barium lanthanum manganese oxide (BaLaMnO$_4$) [P4/mmm, tetragonal] was studied in r2SCAN (remark: the magnetic order is undecided), where its maximum magnetic moment on an individual atom equals 3.45 μB, its net magnetization equals 0.03 T, its absolute DOS spin polarization at E$_F$ equals 18 % and its energy gain of the FM state over the most stable alternative spin configuration equals 0.0 meV per magnetic atom.
yttrium magnesium hydride (Y$_4$MgH$_6$) [I4/mmm, tetragonal] (species: Mg, start: crystal) was studied in r2SCAN (remark: the crystal is unstable), where its energy required to release solid Mg equals 0.14 eV/atom.
CrCl2 [Pnnm] was studied in PBE, where its maximum magnetic moment on an individual atom equals 3.31 μB, its net magnetization equals 0.00 T and its energy gain of the FM state over the most stable alternative spin configuration equals -25 meV per magnetic atom. Measurements on it find an ordered moment of 3.86 μB (distorted rutile, for Cr).
Within HSE06, PdF3 [R-3] is found to have a net spin moment of 0.25 Bohr magnetons per atom. Experimentally, PdF3 (R-3) has a saturation moment per atom of 0.225 μB (LiSbF6 type, 4.2 K, magnetization vs 1/H).
potassium platinum bromide (K$_2$PtBr$_6$) [P2$_1$/c, monoclinic] was studied in r2SCAN+rVV10, where its V/N equals 29.5 Å3/atom. In experiments on K2PtBr6 (Fm-3m), the volume is 30.80 Å³/atom (diffraction).
Within HSE06, rubidium tin telluride (Rb$_2$SnTe$_5$) [I4/mcm, tetragonal] is found to have a computed E$_g$ (direct) of 1.11 eV.
BiPO$_4$ [I4$_1$/a, tetragonal] was studied in r2SCAN, where its ΔH$_f$ equals -2.04 eV/atom. When BiPO4 (monoclinic, P21/c) is measured, the formation enthalpy is -1173 kJ/mol.
Within r2SCAN, TcNbBaKO$_6$ [F-43m, cubic] is found to have a ΔH$_f$ of -2.60 eV/atom.
NaSiBS4 [I-4] was studied in r2SCAN, where its ρ$_{calc}$ equals 2.33 g cm⁻³ and its energy of cohesion equals 4.21 eV/atom.
Ca(ClO4)2·4H2O [P-1] was studied in r2SCAN+D3, where its computed E$_{gap}$ equals 6.35 eV.
Within r2SCAN+rVV10, β-TiBr$_3$ is found to have a net spin moment of 0.00 Bohr magnetons per atom.
thorium nickel silicide (ThNiSi$_2$) [Cmcm, orthorhombic] was studied in BEEF-vdW, where its V/N equals 17.5 Å3/atom.
SmZnSi [P63/mmc] was studied in r2SCAN (remark: 4f moments left out), where its net spin moment equals 0.00 Bohr magnetons per atom.
Within r2SCAN, thallium radium protactinium oxide (TlRa$_2$PaO$_6$) [P6$_3$mc, hexagonal] is found to have a net spin moment of 0.00 Bohr magnetons per atom.
Within r2SCAN, vanadium ruthenium phosphide (VRuP) [Pnma, orthorhombic] is found to have a shear modulus μ of 124 GPa and an elastic modulus (E) of 312 GPa.
CuBiOI$_2$ [P4/nmm, tetragonal] was studied in HSE06, where its computed E$_g$ (direct) equals 0.98 eV.
Within r2SCAN+rVV10, calcium tin arsenide (CaSn$_2$As$_2$) [R-3m, rhombohedral] is found to have a net spin moment of 0.00 Bohr magnetons per atom.
Zr2Rh [Fd-3m] was studied in r2SCAN, where its ΔH$_f$ equals -0.57 eV/atom.
Sc$_2$Al intermetallic [P6$_3$/mmc, hexagonal] was studied in r2SCAN, where its incompressibility equals 74 GPa.
Within r2SCAN, barium thorium hafnium oxide (Ba$_2$ThHfO$_6$) [Fm-3m, cubic] is found to have a V/N of 16.7 Å3/atom.
barium iron nickel arsenide (BaFeNiAs$_2$) [I-4m2, tetragonal] was studied in PBE, where its maximum magnetic moment on an individual atom equals 2.10 μB, its net magnetization equals 0.00 T, its absolute DOS spin polarization at E$_F$ equals 0.0 % and its energy gain of the FM state over the most stable alternative spin configuration equals -126 meV per magnetic atom.
thorium iron phosphide (ThFe$_4$P$_2$) [P4$_2$/mnm, tetragonal] was studied in r2SCAN, where its maximum magnetic moment on an individual atom equals 2.64 μB, its net magnetization equals 1.12 T, its absolute DOS spin polarization at E$_F$ equals 59 % and its energy gain of the FM state over the most stable alternative spin configuration equals 57 meV per magnetic atom.
Within r2SCAN, alpha-RuP4 [P21/c] is found to have a shear modulus μ of 115 GPa and an elastic modulus (E) of 277 GPa.
copper beryllium aluminum selenide (CuBe$_2$AlSe$_4$) [Pc, monoclinic] was studied in HSE06, where its ΔH$_f$ equals -0.85 eV/atom.
Within r2SCAN, potassium neptunium selenide (KNp$_2$Se$_6$) [Immm, orthorhombic] is found to have a V/N of 28.7 Å3/atom. In experiments on KNp2Se6 (Immm), the volume is 26.72 Å³/atom (296 K, diffraction).
potassium lithium magnesium chloride (KLiMgCl$_4$) [I-4, tetragonal] was studied in r2SCAN+rVV10, where its net spin moment equals 0.00 Bohr magnetons per atom.
cobalt nickel boride (CoNi$_3$B$_2$) [Fmm2, orthorhombic] was studied in r2SCAN, where its V/N equals 8.6 Å3/atom.
Within r2SCAN+rVV10, rubidium nickel iodide (Rb$_2$NiI$_4$) [P4/mmm, tetragonal] is found to have a ΔH$_f$ of -0.99 eV/atom.
SnWO4 [C2] was studied in DD-r2SCANH with spin-orbit coupling, where its excess of the smallest direct bandgap over the fundamental bandgap at the DD-r2SCANH level equals 0.65 eV.
NaFr$_2$SbCl$_6$ [R-3m, rhombohedral] was studied in HSEsol, where its computed E$_g$ (direct) equals 4.21 eV, its computed E$_g$ (with SOC) equals 3.80 eV, its ρ$_{calc}$ equals 4.18 g cm⁻³ and its energy relative to the most stable decomposition products equals 9 meV per atom.
Within LDA, FeAl$_3$ intermetallic [P4$_2$/mnm, tetragonal] (compare: mixture) is found to have a DFT-LDA bandgap E$_g$ of 0.06 eV.
Within r2SCAN, AuBa$_2$Cl$_2$F$_3$ [Cmme, orthorhombic] is found to have a ΔH$_f$ of -2.98 eV/atom.